Computed values

When GaKGeSeS3 (space group P1, No. 1) is calculated with HSEsol, the theoretical lowest direct band-gap energy E_dir is 3.528 eV.
When Na2GeSeTe (space group P2_1/m, No. 11) is calculated with revM06, the theoretical lowest direct band-gap energy E_dir is 2.981 eV.
When K2HfRuO6 (space group Fm-3m) is calculated with PBEsol, the density of states N(E) averaged over approximately EF ± 0.2 eV is 0.487 states/eV per atom, the spin polarisation near the Fermi level is 5.28 % and the maximum site-projected spin moment is 0.108 μ_B.
When Ni4AuAl3 (space group P4/mmm) is calculated with PET-OMat-S (machine-learned potential), the frequency of the lowest Γ-point optical mode (negative values denote imaginary frequencies) is 81.81 cm^-1.
When Pb3Ge5 (space group Amm2, No. 38) (in the Sn3Ge5 lattice) is calculated with PBEsol+SOC, the density of states N(E) averaged over approximately EF ± 0.2 eV is 0.135 states/eV per atom.
We ran r²SCAN on Cu3Sb (space group P63/mmc) and found that its electrical resistivity at 300 K is 18.4 μΩ cm.
When MoPAs (space group Cmc2_1, No. 36) is calculated with MACE-MPA-0 (machine-learned potential), the frequency of the lowest Γ-point optical mode (negative values denote imaginary frequencies) is 124.1 cm^-1.
We ran PBEsol on AlGaZnSeTe3 (space group P1, No. 1) and found that its V/N is 28.3 Å³ per atom.
When SrCsCO3F (space group P-6m2, No. 187) (biaxial ε∥ = +1.5%, (11-20) plane) is calculated with r²SCAN, the strain-induced change in total energy is 2.152 meV per atom and the mean biaxial stress (tension positive) is 1.271 GPa.
When ordered Ga0.75Al0.25N (space group I-42m, No. 121) is calculated with B1WC, the theoretical lowest direct band-gap energy E_dir is 3.508 eV. Experiment gives Ga0.75Al0.25N (alloy, P63mc) a band gap of 3.95 eV (film, 106 nm, 300 K, spectroscopic ellipsometry).
When Pd4Ru3CoSi4 (space group I-42m, No. 121) is calculated with HSE12s, the density of states N(E) averaged over approximately EF ± 0.4 eV is 0.347 states/eV per atom, the spin polarisation near the Fermi level is -30.38 % and the maximum site-projected spin moment is 2.470 μ_B.
We ran SevenNet-l3i5 (machine-learned potential) on NbHf3CN3 (space group Pm-3m, No. 221) and found that its K0 is 271 GPa.